Simulation summary

When ZnS (F-43m) is measured, the volume is 20.51 Å³/atom (diffraction). According to Stillinger-Weber (force field), zinc-blende ZnS (F-43m) has an average volume per atom of 20 Å3/atom.
When Bi (R-3m) is measured, the volume is 35.38 Å³/atom (diffraction). At the DFT-PBE level, α-Bi shows an average volume per atom of 37 Å3/atom.
According to DFT-PBE, TiWSi4 (Amm2, no. 38) has an average volume per atom of 14 Å3/atom.
At the r²SCAN+D3(BJ) level, InAlSb2 (P-4m2, no. 115) (at 2 GPa) shows an average volume per atom of 30 Å3/atom.
At the PET-OMAD-S (machine-learned potential) level, TaGe (F-43m, no. 216) shows an average volume per atom of 24 Å3/atom.
According to MACE-MPA-0+D3(BJ) (machine-learned potential), Sn4S5Se3 (P3m1, no. 156) ((0001) in-plane biaxial strain of -4.5%) has an average volume per atom of 22 Å3/atom.
At the optB88-vdW level, WReS2Se2 (P-6m2, no. 187) (at 6 GPa) shows an average volume per atom of 18 Å3/atom.
At the SevenNet-0 (machine-learned potential) level, Al2AsSb (P3m1, no. 156) shows an average volume per atom of 27 Å3/atom.
According to DFT-PBE, MgZn2HgSe4 (Pmm2, no. 25) has an average volume per atom of 26 Å3/atom.
According to DFT-PBE, CuGaSSe (Cc, no. 9) ((001) in-plane biaxial strain of -0.75%) has an average volume per atom of 21 Å3/atom.
Measurements on unstrained CsVBr3 (P63/mmc) find a volume of 31.36 Å³/atom (diffraction). At the DFT-PBEsol level, CsVBr3 (P63/mmc) (-3% biaxial strain in the (0001) plane) shows an average volume per atom of 29 Å3/atom.
According to GFN1-xTB (tight binding), WS3 (P6/mmm) has an average volume per atom of 28 Å3/atom.
At the PET-OMat-S (machine-learned potential) level, SrPd2BiP (I4mm, no. 107) shows an average volume per atom of 22 Å3/atom.
According to MACE-MPA-0+D3(BJ) (machine-learned potential), BaSr2Zr3O9 (P-3m1, no. 164) has an average volume per atom of 15 Å3/atom.
According to PET-OMat-S (machine-learned potential), BaAl4 (I4/mmm, no. 139) (uniaxially strained by +1.5% along [001]) has an average volume per atom of 24 Å3/atom.
At the DFT-PBEsol level, SnCSi (P3m1) shows an average volume per atom of 18 Å3/atom.
At the PET-MAD-S 1.6 (machine-learned potential) level, InSe (I4/mcm, no. 140) shows an average volume per atom of 28 Å3/atom.
At the DFT-PBEsol level, NiCu (P4/nmm, no. 129) shows an average volume per atom of 11 Å3/atom.
At the DFT-PBE level, CuPt-ordered Ga2SbAs (R3m) shows an average volume per atom of 27 Å3/atom.
At the WC level, NaAuSe (P4/nmm, no. 129) shows an average volume per atom of 21 Å3/atom.
At the DFT-PBEsol level, LaLuO3 (R-3c, no. 167) (at 12 GPa) shows an average volume per atom of 13 Å3/atom.
Experiment gives CrSi2 (P6422) a volume of 12.02 Å³/atom (diffraction). At the PET-OMat-S+D3(BJ) (machine-learned potential) level, CrSi2 (P6_422, no. 181) shows an average volume per atom of 11 Å3/atom.
According to DFT-PBEsol, Ti2TaNbW4 (P2/m, no. 10) (uniaxially strained by -0.75% along [100]) has an average volume per atom of 16 Å3/atom.
According to DFT-PBE, PbCaO2 (P-6m2, no. 187) has an average volume per atom of 16 Å3/atom.
At the WC level, NbZrTi2Si4 (Pmmm, no. 47) shows an average volume per atom of 16 Å3/atom.
At the DFT-PBE level, HfZr4Ti3Si8 (Pm, no. 6) ((001) in-plane biaxial strain of +0.75%) shows an average volume per atom of 17 Å3/atom.
According to r²SCAN+D3(BJ), TaNbC2 (R-3m, no. 166) ((0001) in-plane biaxial strain of +1.5%) has an average volume per atom of 11 Å3/atom.
At the DFT-PBE level, CuAu-type InGaP2 shows an average volume per atom of 24 Å3/atom.
In the lab, unstrained La2IrIn8 (P4/mmm) shows a volume of 24.79 Å³/atom (293 K, diffraction). At the CHGNet 0.3.0 (machine-learned potential) level, La2IrIn8 (P4/mmm, no. 123) ((001) in-plane biaxial strain of +3.6%) shows an average volume per atom of 26 Å3/atom.
According to DFT-PBE, CsW2O6 (Fd-3m, no. 227) has an average volume per atom of 16 Å3/atom.
According to DFT-PBEsol, NbWSi4 (C2/m, no. 12) ((001) in-plane biaxial strain of -2%) has an average volume per atom of 14 Å3/atom.
According to MACE-MPA-0 (machine-learned potential), Bi2TiAlO6 (I4/m, no. 87) has an average volume per atom of 12 Å3/atom.